{"formula": "AgBS2", "sg": "R3c", "xc": "r2SCAN", "lattice constant a [Å]": 15.51, "lattice constant c [Å]": 7.308}
{"formula": "orthorhombic FeSi2", "case": "Sn_Si defect (site 1 of 2), substitution level 1/16", "xc": "r2SCAN", "lattice constant a [Å]": 9.974, "lattice constant b [Å]": 7.779, "lattice constant c [Å]": 7.847, "mean distance from the doped site to its 9 nearest neighbours [Å]": 2.550, "change in volume per atom [%]": 3.828}
{"formula": "LaIr", "sg": "P6_3/mmc", "xc": "r2SCAN", "lattice constant a [Å]": 4.480, "lattice constant c [Å]": 5.772, "density [g/cm³]": 10.96, "mean distance to the nearest neighbour [Å]": 2.924, "shortest distance between two atoms [Å]": 2.886}
{"formula": "Ba2VS4", "sg": "P2_1/m", "case": "Cr_V defect, substitution level 1/4", "xc": "r2SCAN", "lattice constant a [Å]": 6.825, "lattice constant b [Å]": 6.691, "lattice constant c [Å]": 8.981, "mean distance from the doped site to its 4 nearest neighbours [Å]": 2.178, "change in volume per atom [%]": -0.307}
{"formula": "ScRhGaAl4", "sg": "P4/mmm", "case": "Zn_Al defect, substitution level 1/16", "xc": "r2SCAN", "lattice constant a [Å]": 4.182, "lattice constant c [Å]": 6.691, "mean distance from the doped site to its 11 nearest neighbours [Å]": 2.810, "change in volume per atom [%]": -0.159}
{"formula": "Ti5Co", "sg": "P63/mmc", "xc": "r2SCAN", "lattice constant a [Å]": 5.502, "lattice constant c [Å]": 7.284, "density [g/cm³]": 5.188, "mean distance to the nearest neighbour [Å]": 2.490, "shortest distance between two atoms [Å]": 2.429}
{"formula": "Ba3GeO5", "sg": "P-43m", "case": "Al_Ge defect, substitution level 1/4", "xc": "r2SCAN", "lattice constant a [Å]": 5.551, "mean distance from the doped site to its 4 nearest neighbours [Å]": 1.784, "change in volume per atom [%]": -0.993}
{"formula": "PdIn", "sg": "P6/mmm", "case": "Mg_In defect (site 2 of 2), substitution level 1/18", "xc": "r2SCAN", "lattice constant a [Å]": 5.599, "lattice constant c [Å]": 4.475, "mean distance from the doped site to its 6 nearest neighbours [Å]": 2.754, "change in volume per atom [%]": -0.313}
{"formula": "SrMoO4", "sg": "C2/c", "xc": "HSE06", "lattice constant a [Å]": 5.428, "lattice constant c [Å]": 12.06}
{"formula": "CaHfSiO5", "sg": "C2/c", "case": "B_Si defect, substitution level 1/4", "xc": "HSE06", "lattice constant a [Å]": 6.641, "lattice constant b [Å]": 8.789, "lattice constant c [Å]": 7.470, "mean distance from the doped site to its 4 nearest neighbours [Å]": 1.505, "change in volume per atom [%]": -2.141}
{"formula": "HfTiPt2Se8", "sg": "P2/m", "xc": "r²SCAN+D3(BJ)", "lattice constant a [Å]": 6.378, "lattice constant b [Å]": 3.684, "lattice constant c [Å]": 11.52}
{"formula": "Cu2Al3", "sg": "P-3m1", "case": "Sn substituting for Cu, 1 in 12", "xc": "r2SCAN", "lattice constant a [Å]": 4.119, "lattice constant c [Å]": 5.214, "mean distance from the doped site to its 11 nearest neighbours [Å]": 2.945, "change in volume per atom [%]": 5.457}
{"formula": "Y3AlC3", "sg": "Pmma", "case": "Cd_Al defect, substitution level 1/4", "xc": "r2SCAN", "lattice constant a [Å]": 7.072, "lattice constant b [Å]": 3.575, "lattice constant c [Å]": 10.07, "mean distance from the doped site to its nearest neighbour [Å]": 2.301, "change in volume per atom [%]": 1.087}
{"formula": "InGaB2P4", "sg": "Amm2", "case": "Pb substituting for In, 1 in 4", "xc": "r2SCAN", "lattice constant a [Å]": 3.538, "lattice constant b [Å]": 7.109, "lattice constant c [Å]": 10.77, "mean distance from the doped site to its 4 nearest neighbours [Å]": 2.540, "change in volume per atom [%]": 0.643}
{"formula": "SrYAuSe3", "sg": "Cmcm", "xc": "r2SCAN", "lattice constant a [Å]": 4.143, "lattice constant b [Å]": 13.82, "lattice constant c [Å]": 10.70}
{"formula": "MgBi2O6", "sg": "P42/mnm", "case": "Zn substituting for Mg, 1 in 4", "xc": "r2SCAN", "lattice constant a [Å]": 4.846, "lattice constant c [Å]": 9.768, "mean distance from the doped site to its 6 nearest neighbours [Å]": 2.085, "change in volume per atom [%]": 0.196}
{"formula": "Hf2AlGe4", "sg": "P-4m2", "case": "W_Hf defect, substitution level 1/8", "xc": "r2SCAN", "lattice constant a [Å]": 3.723, "lattice constant c [Å]": 9.237, "mean distance from the doped site to its 10 nearest neighbours [Å]": 2.790, "change in volume per atom [%]": -1.802}
{"formula": "Pb5S4Se", "sg": "I4/m", "case": "Br substituting for Se, 1 in 4", "xc": "r2SCAN", "lattice constant a [Å]": 9.527, "lattice constant c [Å]": 6.049, "mean distance from the doped site to its 6 nearest neighbours [Å]": 3.191, "change in volume per atom [%]": 0.692}
{"formula": "BaGd2PdO5", "sg": "P4/mbm", "experiment": "a = 6.608, c = 5.873 Å (diffraction)", "xc": "PBEsol", "lattice constant a [Å]": 6.554, "lattice constant c [Å]": 5.833, "density [g/cm³]": 8.460, "mean distance to the nearest neighbour [Å]": 2.190, "shortest distance between two atoms [Å]": 1.982}
{"formula": "Ir2PdZn4", "sg": "I4/mmm", "case": "Pt_Pd defect, substitution level 1/4", "xc": "r2SCAN", "lattice constant a [Å]": 5.949, "lattice constant c [Å]": 5.943, "mean distance from the doped site to its 8 nearest neighbours [Å]": 2.579, "change in volume per atom [%]": 0.117}
{"formula": "MgIr2O6", "sg": "P42/mnm", "xc": "r2SCAN", "lattice constant a [Å]": 4.520, "lattice constant c [Å]": 9.276}
{"formula": "Mg4RhGa", "sg": "I4/mcm", "case": "Zn_Ga defect, substitution level 1/4", "xc": "r2SCAN", "lattice constant a [Å]": 6.489, "lattice constant c [Å]": 10.89, "mean distance from the doped site to its 10 nearest neighbours [Å]": 2.794, "change in volume per atom [%]": -0.079}
{"formula": "wadsleyite (Mg2SiO4)", "sg": "Imma", "case": "Bi_Mg defect (site 1 of 3), substitution level 1/8", "xc": "r2SCAN", "lattice constant a [Å]": 5.766, "lattice constant b [Å]": 11.62, "lattice constant c [Å]": 8.954, "mean distance from the doped site to its 6 nearest neighbours [Å]": 2.412, "change in volume per atom [%]": 11.14}
{"formula": "Cu4Al3", "sg": "R-3", "xc": "PBEsol", "lattice constant a [Å]": 10.96, "lattice constant c [Å]": 5.074}